Simulation summary

When 2H-YCuO$_2$ in P6$_3$/mmc (P = 10 GPa) is calculated with PET-OMat-S (machine-learned potential), the volume is 14 Å³ per atom.
When ScAg2InO4 in P-3m1 is calculated with r2SCAN, the calculated smallest direct gap is 2.055 eV.
When TiSi3C4 in Amm2 (-2% biaxial strain in the (001) plane) is calculated with r2SCAN, the energy relative to the unstrained cell is 10.41 meV/atom and the mean in-plane stress, positive in tension is -7.638 GPa.
We ran PBEsol+SOC on La1 Pt2 Sc1 Zn1 in F222 and found that its density of states within about 0.4 eV of the Fermi level is 0.668 states/eV per atom.
When In1 N4 Sc2 Y1 in P4/mmm is calculated with r2SCAN (remark: without LO-TO splitting), the highest zone-center phonon frequency is 533 cm⁻¹.
We ran r2SCAN on Zr2NiAs4 in P-4m2 and found that its lowest optical phonon at the zone centre (negative if imaginary) is 90.93 cm⁻¹.
We ran HSE12s on Cu3 Se4 Ta1 in P$\bar{4}$3m (at the lattice parameters of Cu$_3$AsSe$_4$) and found that its calculated smallest direct gap is 1.852 eV.
When O3 W1 in P2$_1$/c is calculated with PBEsol, the volume is 14 Å³ per atom. In the lab, O3 W1 (P4/nmm) shows a volume of 13.83 Å³/atom (diffraction).